Task: estimate the r2SCAN+rVV10 shifted to the HSE06 gap result for CsGd₂Ag₃Se₅ [#63].
Answer: refractive index for 589 nm light polarised parallel to the a-axis 2.96, refractive index for 589 nm light polarised parallel to the b-axis 2.89 and refractive index at 589 nm for light polarized along c 3.04

Task: estimate the r2SCAN meta-GGA result for Tm₂NiSn₆ [#65].
Answer: volume per atom 23.6 A^3/atom

Q: What does r2SCAN meta-GGA give for CaPt₂Zn₃ [#191]?
A: The optical dielectric constant (real part, 633 nm) is -13 and the ε″(633 nm) is 7.3.

Task: estimate the r2SCAN meta-GGA result for Mg₂Ag₄Sn [#71].
Answer: volume per atom 19.8 A^3/atom

Q: What does r2SCAN with spin–orbit coupling give for lacunar spinel GaV₄Se₈ [#216]?
A: The orbital moment μ_L of V for spins parallel to the a axis is -0.009 μB.

Task: estimate the r2SCAN meta-GGA result for Ba₈Ca [#139].
Answer: E_form 0.01 eV/atom

Q: What does r2SCAN+rVV10 give for C₁₈H₂₀N₄O₈ [#2]?
A: The E_form is -0.25 eV/atom.

Q: What does r2SCAN meta-GGA give for CsSnSbF₆ [#143]?
A: The electron band mass is 1.20 m0.

Task: estimate the HSE06 hybrid DFT result for Cs₂RbK₃F₆ [#12].
Answer: calculated smallest direct band-gap energy E_g,dir 7.76 eV and calculated band gap in the presence of spin-orbit coupling 7.68 eV

Task: estimate the r2SCAN meta-GGA result for Tm₃Pt₄ [#148].
Answer: hyperbolic bandwidth 0.00 eV and mean imaginary part of the interband dielectric function from 800 to 2500 nm 45

Q: What does r2SCAN meta-GGA give for Yb₃GaC [#221]?
A: The N(E_F) is 2.21 per eV per atom.

Q: What does r2SCAN meta-GGA give for CaLaPt10 [Pmmm]?
A: The ⟨V_Bader⟩(Ca) is 13.3 Å3, the ⟨V_Bader⟩(La) is 19.8 Å3 and the ⟨V_Bader⟩(Pt) is 18.8 Å3.

Q: What does r2SCAN meta-GGA give for YRuRhSn [#216]?
A: The Fermi-level DOS including spin-orbit effects is 0.11 per eV per atom.

Task: estimate the r2SCAN+rVV10 result for C5H5N5O [P21/c].
Answer: mean net atomic charge of C from Bader analysis 1.02 e, mean net atomic charge of H from Bader analysis 0.37 e, mean net atomic charge of O from Bader analysis -1.26 e and mean net atomic charge of N from Bader analysis -1.14 e

Task: estimate the r2SCAN shifted to the HSE06 gap result for Ba₅TiN₄F₂ [#38].
Answer: static refractive index n(0) 2.37, high-frequency dielectric constant 5.63, n(589 nm) 2.61, static electronic birefringence 0.099, double refraction for 589 nm light 0.232 and energy at which direct absorption first reaches 1 per micrometre 1.79 eV

Task: estimate the r2SCAN meta-GGA result for HfZrZn [#107].
Answer: mean net atomic charge of Zn from Bader analysis -1.18 e

Q: What does r2SCAN+rVV10 give for RbKZn₂AsP [#156]?
A: The volume per atom is 25.7 A^3/atom.

Task: estimate the r2SCAN meta-GGA result for V2NiIr9 [P4/mmm].
Answer: bulk modulus B_0 335 GPa

Task: estimate the r2SCAN meta-GGA result for Ba₂Zn₂GeSi [#99].
Answer: volume per atom 26.1 A^3/atom

Q: What does r2SCAN meta-GGA give for BaBeAsH [#129]?
A: The electron effective mass in the ab plane is 0.34 m0 and the conduction-band effective mass along c is 0.86 m0.

Task: estimate the r2SCAN meta-GGA result for CsTe₂O₆ [#227].
Answer: highest nuclear quadrupole resonance frequency of oxygen 2.91 MHz

Task: estimate the HSE06 hybrid DFT result for BaMn(SO4)2 [C2/m].
Answer: calculated energy band gap 5.91 eV

Q: What does r2SCAN meta-GGA give for LaMg4Ru [Pmma]?
A: The volume per atom is 23.4 A^3/atom.

Q: What does r2SCAN+rVV10 give for Ca4AuBiO [I4mm]?
A: The free-carrier plasma energy without interband screening is 2.19 eV, the smallest principal Drude plasma energy ħω_p is 2.11 eV, the lowest plasmon energy is 1.51 eV, the width of the transparent region above the plasmon frequency is 0.00 eV, the absorptance averaged over the solar spectrum in the opaque limit is 64 % and the visible light transmission (VLT) through a 10 nm film is 57 %.

Q: What does r2SCAN meta-GGA give for MgPu₂O₈ [#12]?
A: The electron band mass is 3.00 m0.

Task: estimate the r2SCAN meta-GGA result for Li2Mg2NiIrSn2 [P-4m2].
Answer: N(E_F) 0.36 per eV per atom

Q: What does r2SCAN meta-GGA give for La₄AuSn [#11]?
A: The maximum ρλ over the transport axes is 33.0 ×10⁻¹⁶ Ω m² and the current spin polarization is 3 %.

Task: estimate the r2SCAN+U+rVV10 shifted to the HSE06 gap result for CdI2-type VI₂.
Answer: energy at which direct absorption first reaches 1 per micrometre 3.80 eV, calculated energy difference ΔE (absorption onset minus band gap) 0.08 eV, energy at which direct absorption first reaches 10 per micrometre 3.98 eV, absorption coefficient at 589 nm from direct transitions 0.00 per μm and ideal solar cell efficiency for a 0.5 μm thick absorber with direct absorption only 0.2 %

Q: What does r2SCAN meta-GGA give for CsCl-type GdZn?
A: The magnetisation μ_0M is 1.96 T and the spin polarisation P(E_F) is 13 %.
When it is measured, the saturation moment per atom is 3.68 μB (CsCl-type cubic, 5 K, SQUID magnetometry).

Task: estimate the r2SCAN meta-GGA result for Ba2TmRuO6 [Fm-3m].
Answer: shear modulus G 91.8 GPa, Young modulus 230 GPa, Poisson's ratio ν 0.25, crystallographic density D_x 7.47 g/cm³, bulk modulus (K) 155 GPa and universal anisotropy factor A_U 0.22

Q: What does r2SCAN meta-GGA give for VW7 [P4/mmm]?
A: The mean net atomic charge of V from Bader analysis is 0.89 e and the mean net atomic charge of W from Bader analysis is -0.13 e.

Q: What does r2SCAN+rVV10 give for KNa₂SbBr₆ [#146]?
A: The distance to the convex hull is 35 meV/atom, the E_coh is 2.85 eV/atom, the crystallographic density D_x is 3.53 g/cm³ and the ΔE_f with SOC is -1.357 eV/atom.